HSE06 gives a neutral Ba vacancy (site 2 of 2) in BaSb (P-62m) (36-atom cell) a largest on-site spin moment of 0.226 μ_B. HSE06 gives the (110) surface of Fe2HfF8 (I-42m) (7.0 Å film) a largest on-site spin moment of 3.565 μ_B. vdW-DF predicts that rhombohedral WZn₂MnO₆ (R3, no. 146) (remark: not the ground state) has a largest on-site spin moment of 4.411 μ_B. r2SCAN+rVV10 gives the (010) surface of orthorhombic GaNi₂AgF₈ (Cmmm, no. 65) (10.1 Å film) a largest on-site spin moment of 1.760 μ_B. r2SCAN+D3(BJ)-ATM gives Cs2VF4 (I4/mmm) (remark: not the ground state) a largest on-site spin moment of 2.416 μ_B. PBEsol gives hexagonal TbH₃O₃ a largest on-site spin moment of 5.879 μ_B. PBEsol predicts that the (100) surface of tetragonal Os₂GdSi₂ (I4/mmm, no. 139) (4.1 Å film) (remark: doubtful: the result may have an error that comes from the set-up or the analysis) has a largest on-site spin moment of 6.893 μ_B. MS-PBEl predicts that a Hᵢ⁰ center in trigonal W₂InKO₈ (P3̄m1, no. 164) (36-atom cell) (remark: doubtful: the result may have an error that comes from the set-up or the analysis) has a largest on-site spin moment of 0.657 μ_B. PBEsol predicts that cubic FeAgCs₂Cl₆ (Fm3̄m, no. 225) (remark: not the ground state; doubtful: the cell isn't fully relaxed) has a largest on-site spin moment of 3.610 μ_B. Measurements on FeAgCs2Cl6 (Fm-3m) find an ordered moment of 3.5 μB (for Fe, 1.5 K, neutron powder diffraction). r2SCAN+SOC predicts that trigonal CeLi₃Sb₂ (P3̄m1, no. 164) (remark: doubtful: the moment doesn't fit the electron count, so bands are partly filled on this k-mesh) has a largest on-site spin moment of 0.943 μ_B and a largest single-atom μ_orb (magnitude) of 0.452 μ_B. BEEF-vdW predicts that rhombohedral OsKF₆ (R3̄, no. 148) has a largest on-site spin moment of 2.224 μ_B. rVV10 predicts that a sheet of ZnMoF6 (C2/m) (2 layers) has a largest on-site spin moment of 1.247 μ_B. HSE06 predicts that Cu4GaFe3S8 (C2) (remark: not the ground state) has a largest on-site spin moment of 3.921 μ_B. PBEsol predicts that YbMnSb2 (P4/nmm) (remark: 4f levels left out) has a largest on-site spin moment of 3.255 μ_B. Measurements on YbMnSb2 (orthorhombic Pnma) find an ordered moment of 3.17 μB (single crystal, for Mn, single-crystal neutron diffraction). r2SCAN predicts that UOSe (P4/nmm) has a largest on-site spin moment of 2.017 μ_B. In the lab, UOSe (P4/nmm) shows an ordered moment of 2.21 μB (for U, 4.2 K). r2SCAN predicts that the (11-20) surface of KGeVCl6 (P312) (13.0 Å film) (remark: doubtful: the result may have an error that comes from the set-up or the analysis) has a largest on-site spin moment of 1.825 μ_B. r2SCAN+rVV10 predicts that ZnCoTe2O6 (P21/c) has a largest on-site spin moment of 2.622 μ_B and a mixing energy relative to CoTeO₃ and ZnTeO₃ in the Pnma structure of -0.085 meV per atom. r2SCAN+rVV10 gives Ca2Ru3O8 (P1) a largest on-site spin moment of 1.302 μ_B. HISS predicts that the (110) surface of triclinic V₂CuO₆ (P1̄, no. 2) (12.8 Å film) has a largest on-site spin moment of 0.796 μ_B. v2-sregTM gives a W_Mg center (site 1 of 2) in orthorhombic V₂Mg₃O₈ (Cmce, no. 64) (1 in 6) (remark: doubtful: differences from other cells or methods may come from unequal k-meshes, smearings or other settings) a largest on-site spin moment of 1.345 μ_B. HSE06 gives the (110) surface of monoclinic VZr₂Te₄ (C2/m, no. 12) (11.2 Å film) a largest on-site spin moment of 2.589 μ_B. HISS gives the (110) surface of tetragonal MoHfO₄ (I4₁/amd, no. 141) (3.5 Å film) a largest on-site spin moment of 1.288 μ_B. HSE06 gives monoclinic MoZr₂O₆ (C2/m, no. 12) a largest on-site spin moment of 1.777 μ_B. r2SCAN predicts that the (11-20) surface of FrRhF6 (R-3) (12.0 Å film) has a largest on-site spin moment of 1.123 μ_B.